formula & space group & system & theory & result & measured \\
\hline
ZrMo$_{2}$O$_{8}$ (zirconium molybdenum oxide) & C2/m, No. 12 & - & r2SCAN+rVV10 & net magnetization 0.0 μ_B/atom & - \\
TiMoBr2Cl4 & P2/c & - & r2SCAN+U+rVV10 & density ρ 3.56 g/cm³; E$_{hull}$ (compound itself excluded from the hull) 8 meV/atom & - \\
BiCuF$_{6}$ (bismuth copper fluoride) & R-3, No. 148 & double counting: following, kelvin: 600 & PBEsol+DMFT at 600 K, paramagnetic & energy gap from paramagnetic DMFT 4.2 eV; largest persistent on-site moment along one axis in the paramagnetic DMFT solution 1.8 μB; largest unscreened (instantaneous) local moment along one axis within DMFT 1.87 μB & - \\
Ru$_{2}$CrGe (ruthenium chromium germanide) & Fm-3m, No. 225 & - & r2SCAN & volume 13 Å3/atom & - \\
Cs$_{2}$NiTe$_{2}$ (cesium nickel telluride) & P-1, No. 2 & - & r2SCAN & volume 41 Å3/atom & - \\
Mn$_{2}$OCl$_{2}$ & I-4m2, No. 119 & - & r2SCAN+U+rVV10 & net magnetization 0.0 μ_B/atom & - \\
MnCoGe & P4/nmm & - & PBE & E$_{form}$ -0.1 eV per atom & - \\
post-spinel NaV$_{2}$O$_{4}$ & - & - & r2SCAN & volume 10 Å3/atom & NaV2O4 (C2/c): volume 11.58 Å³/atom (293 K, diffraction) \\